Computed values

Crystal; Space group; Case; experiment; Method; Remark; Result
V2MnO4; I41/amd; -; -; r2SCAN meta-GGA; -; compression modulus 176 GPa
Ti4InNa2Rb2SbTe8; Cm; double counting: fixed, kelvin: 600; -; PBEsol+DMFT at 600 K with a fixed double counting, paramagnetic; -; "paramagnetic DMFT band gap 0.0 eV; m*/m_band (DMFT) 2.30; DMFT Sommerfeld coefficient Cel/T per formula unit 168.7 mJ/(mol K²); DMFT long-time local moment along one axis in the paramagnetic state, maximum over sites 1.00 Bohr magnetons; maximum instantaneous local moment along a single axis (DMFT) 1.71 Bohr magnetons"
Ba2CrMn2P2O2; I4/mmm; -; -; r2SCAN meta-GGA; -; "calculated density 5.28 g/cm^3; energy above the lowest-energy combination of other phases -22 meV atom⁻¹; crystal binding energy relative to isolated atoms 4.64 eV/atom"
SnMnS2; Pm; -; -; r2SCAN+rVV10; -; average volume per atom 24 Å^3/atom
CoNbB; Cmcm; -; -; r2SCAN meta-GGA; -; ΔEf -0.5 eV/atom
Cu3GdO3; P2/c; -; -; r2SCAN meta-GGA; the magnetic order is undecided; "maximum on-site magnetic moment 6.86 Bohr magnetons; saturation magnetization 0.00 T; energy of the lowest non-ferromagnetic order relative to the ferromagnetic state -4 meV per magnetic atom"
Ti2CaO4; Pmmn; -; -; r2SCAN+U; -; compression modulus 125 GPa
Ag3Co3Sb4; P21/m; -; -; r2SCAN+rVV10; -; average volume per atom 18 Å^3/atom
Al2TeS5; P1; -; -; r2SCAN+rVV10; -; average volume per atom 24 Å^3/atom
FeVO4; P-421m; -; FeVO4 (Cmcm): volume = 11.86 Å³/atom (diffraction); r2SCAN+U; -; average volume per atom 10 Å^3/atom
MgSc2SiO6; Pbcm; no spin; -; r2SCAN+U; -; ΔEf -3.4 eV/atom
(20-23) Fe3Mn2Ge surface; P63/mmc; -; -; r2SCAN meta-GGA; -; surface formation energy 1.8 J m-2
Ti2ReO6; Pbcn; -; -; HSE06 hybrid DFT; -; calculated bandgap energy 2.2 eV
CrSr2NaF8; P21/c; -; -; r2SCAN+U; the magnetic order is undecided; net magnetization 0.2 Bohr magnetons per atom
CaAuAs; P63/mmc; -; -; r2SCAN meta-GGA; -; net magnetization 0.0 Bohr magnetons per atom
TiZr3B8; Fmmm; -; -; r2SCAN meta-GGA; -; ΔEf -1.0 eV/atom
Cd2TeSe; R3m; -; -; r2SCAN+rVV10; -; "shear elastic modulus 14 GPa; E 38 GPa"
(10-10) Ga6Cs2Ge3Te14 surface; P-3m1; -; -; r2SCAN+rVV10; -; surface formation energy 0.3 J m-2
B3P3N8; C2; -; -; HSE06 hybrid DFT; -; average volume per atom 8 Å^3/atom
SrZnS2; Cmc21; -; -; r2SCAN meta-GGA; -; calculated minimum direct band gap 1.81 eV
MnReV2; Fm-3m; -; -; r2SCAN meta-GGA; -; "shear elastic modulus 118 GPa; E 285 GPa"
Fe3Mo2Si; P63/mmc; double counting: fixed, bands: r2scan, kelvin: 600; -; r2SCAN+DMFT at 600 K with a fixed double counting, paramagnetic; -; paramagnetic DMFT band gap 0.0 eV
Al2MnO5; Cmcm; -; -; HSE06 hybrid DFT; -; ΔEf -2.5 eV/atom
Au3BO4; C2; -; -; derived from AFQMC on cohesion (with the RPA's size correction); -; correlation contribution to E_coh 2.18 eV/atom